First-principles data

Within hybrid DFT (HSE06), InGaAlAs<sub>3</sub> (space group P3m1, No. 156) (uniaxial strain ∥ [0001]: +3%) is found to have a calculated minimum direct energy gap of 0.814 eV.

Within DFT-PBEsol, GeSiN<sub>2</sub>O (space group Cm, No. 8) (+0.5% (001) biaxial strain) is found to have a calculated minimum direct energy gap of 3.831 eV.

BiAuTe<sub>2</sub> (space group R-3m, No. 166) was studied in GW (G0W0@HSE06), where its calculated minimum direct energy gap equals 1.626 eV.

Tl<sub>2</sub>PdHgCl<sub>6</sub> (space group C2/m, No. 12) was studied in hybrid DFT (HSE06), where its calculated minimum direct energy gap equals 2.958 eV.

Sn5SSe2Te2 (space group R3m) (on the lattice of Pb5SSe2Te2) was studied in TASK, where its calculated minimum direct energy gap equals 0.566 eV.

Within hybrid DFT (HSE06), Sc2CdO4 (space group R3m) is found to have a calculated minimum direct energy gap of 3.734 eV.

Within vdW-DF3-opt2, HfSSe (space group P-3m1, No. 164) is found to have a calculated minimum direct energy gap of 1.543 eV.

ScGaAl2N4 (space group P3m1) (at 6 GPa) was studied in DFT (r2SCAN), where its calculated minimum direct energy gap equals 3.522 eV.

Within evGW0@r²SCAN, α-cadmium diphosphide (uniaxial strain ∥ [010]: -1.5%) is found to have a calculated minimum direct energy gap of 2.555 eV. Experimentally, unstrained CdP2 (P43212) has a band gap of 2.02 eV (single crystal, 293 K).

Within DFT (LDA), Li2BaSe2 (space group I4/mmm) is found to have a calculated minimum direct energy gap of 1.565 eV.

Within TASK, Cu2HgO4 (space group I41/amd) is found to have a calculated minimum direct energy gap of 1.208 eV.

Within DD-RSH-CAM, AgInTe2 (space group I-42d) (+2.25% uniaxial strain along [110]) is found to have a calculated minimum direct energy gap of 1.064 eV. As measured, unstrained AgInTe2 (I-42d) has a smallest direct gap of 1.12 eV (300 K, absorption).

Mg3Cd3Se2Te4 (space group P3m1) (+1% biaxial strain in the (0001) plane, other dimensions held) was studied in GW (G0W0@r²SCAN), where its calculated minimum direct energy gap equals 2.039 eV.

Within hybrid DFT (HSE06), Rb<sub>2</sub>AuCuSe<sub>2</sub> (space group C2/m, No. 12) (ε = +2% along [100], all other strain components zero) is found to have a calculated minimum direct energy gap of 2.377 eV.

Within DD-RSH-CAM+SOC, Li<sub>2</sub>SiTeO<sub>6</sub> (space group R3, No. 146) is found to have a calculated minimum direct energy gap of 7.979 eV.

CsYHgBr<sub>6</sub> (space group P312, No. 149) (pressurized to 1 GPa) was studied in hybrid DFT (HSE06), where its calculated minimum direct energy gap equals 3.183 eV.

Within RS-DDH, In<sub>3</sub>AsS<sub>3</sub> (space group Cm, No. 8) (uniaxial strain ∥ [001]: +1.5%) is found to have a calculated minimum direct energy gap of 1.290 eV.

HfTiSn<sub>2</sub>C<sub>4</sub> (space group P3m1, No. 156) (-2% (11-20) biaxial strain) was studied in hybrid DFT (HSE06), where its calculated minimum direct energy gap equals 2.038 eV.

half-Heusler LiCaP was studied in DFT-PBEsol, where its calculated minimum direct energy gap equals 2.070 eV.

Na<sub>2</sub>La<sub>2</sub>SSe<sub>3</sub> (space group P3m1, No. 156) was studied in DD-r²SCANH, where its calculated minimum direct energy gap equals 3.759 eV.

Within vdW-DF2, tetragonal strontium molybdate is found to have a calculated minimum direct energy gap of 3.772 eV.

ScAlN<sub>2</sub> (space group C2/m, No. 12) (uniaxial strain ∥ [100]: +2%) was studied in hybrid DFT (HSE06), where its calculated minimum direct energy gap equals 2.721 eV.

LuAgOS (space group Cmme, No. 67) (at the lattice parameters of LuAuOS) was studied in DFT (r2SCAN), where its calculated minimum direct energy gap equals 1.711 eV.

Lu3O4Br (space group P4/mmm) was studied in DD-r²SCANH, where its calculated minimum direct energy gap equals 3.886 eV.